* trigonal Cd<sub>4</sub>Mg<sub>2</sub>S<sub>3</sub>Se<sub>3</sub> (P3m1): r2SCAN volume per atom 26 A^3/atom
* hexagonal FeSe (P6<sub>3</sub>/mmc): CHGNet 0.3.0 (machine-learned potential) volume per atom 16 A^3/atom [observed: volume = 17.06 Å³/atom (diffraction)]